First-principles data

Crystal	Symmetry	Case	Functional	Remark	Calculated min. direct gap [eV]	experimental value
HfO$_{8}$TiZr$_{2}$	#82	+2% uniaxial deformation along [110], cell otherwise fixed	DFT (PBEsol)	-	3.419	-
F$_{3}$Sb	#221	-	HSE06 hybrid DFT	-	2.474	-
F$_{4}$LiSc	#166	sheared by +3% between the [0001] and [1$\bar{1}$00] axes	vdW-DF2	-	5.517	-
BaO$_{6}$SrZr$_{2}$	#123	at 2 gigapascals	PBE0@PBE	-	6.113	-
ZrHfO4	P21	-	r²SCANh	-	5.188	-
CGaLi	#194	-	DFT (PBE)	-	1.479	-
4H-CSi	-	uniaxial [0001] strain of +0.5%	GW (G₀W₀@PBE)	-	4.308	unstrained CSi (3C, F-43m): smallest direct gap = 6.0 eV (298 K)
Al$_{2}$BiLaO$_{6}$	#155	-1% isotropic strain within the (0001) plane	r²SCAN+D3(BJ)-ATM	-	3.447	-
S$_{2}$SeTe$_{3}$Zn$_{6}$	#157	-	HSE06 hybrid DFT	-	1.362	-
half-Heusler CoSbTi	-	-1% isotropic strain within the (111) plane	DFT (PBE)	-	1.729	-
N$_{2}$SiZn	#156	at 3 gigapascals	GW (G₀W₀@PBE)	-	1.861	-
BeO$_{4}$S	#82	at 4 gigapascals	HSE06@PBE	-	9.586	-
AlAs$_{3}$Ga$_{2}$	#119	+3% isotropic strain within the (001) plane	DFT (PBE)	-	0.218	-
MgO$_{2}$Sn	#99	-	HSE06@PBE	-	2.473	-
O$_{4}$TaY	#115	at 12 gigapascals	GW (G₀W₀@PBE)	-	4.146	O4TaY (C2/c) at ambient pressure: band gap = 5.0 eV (transmittance)
GeO$_{3}$Sn	#155	-	HSE06@PBE	-	1.419	-
anatase-type O$_{2}$Sn	#141	uniaxial [110] strain of -2%	DFT (PBEsol)	-	1.781	unstrained O2Sn (P42/mnm): band gap = 3.5 eV (approximate)
As$_{2}$CaZn$_{2}$	#164	-	DFT (PBE)	-	0.373	-
CaGeLi$_{2}$O$_{4}$	#121	-1.5% isotropic strain within the (001) plane	DFT (PBEsol)	-	4.430	-
CaO$_{6}$SnSrTi	#82	-1.5% isotropic strain within the (100) plane	DFT (PBE)	-	3.021	-
Fe2GeS2Se	Pc	-	DFT (PBEsol)	-	0.369	-
HfSnO4	Cmmm	-	GW (G₀W₀@PBE)	-	3.729	-
zincblende SZn	#216	-	B3LYP	-	3.752	band gap = 3.6 eV (sphalerite, at Γ)
HgTe$_{2}$Zn	#115	+1% isotropic strain within the (001) plane	DFT (PBEsol)	doubtful: the gap is so narrow that the bands may be crossed or inverted	0.050	-
rutile-type Br$_{2}$Ca	-	-	GW (G₀W₀@PBE)	-	6.619	-
Sb$_{2}$Te$_{3}$	-	sheet	HSE06 hybrid DFT	-	1.228	-
O$_{10}$Sn$_{3}$Zr$_{2}$	#65	-	HSE06 hybrid DFT	-	3.897	-
Zr2TiGeO8	Cm	+2% biaxial strain in the (100) plane	PBE0	-	5.807	-
zincblende CdTe	#216	uniaxial [111] strain of -1.2%	HSE06 hybrid DFT	-	1.257	unstrained CdTe (zincblende, F-43m): band gap = 1.43 eV (298 K)
AlInGa4As6	Cm	-	r2SCAN meta-GGA	-	1.018	-
HfN$_{4}$Si$_{2}$	#6	-	GFN1-xTB (tight binding)	-	1.698	-
BiO$_{2}$ScTe	#107	-1% isotropic strain within the (110) plane	r²SCAN0	-	3.417	-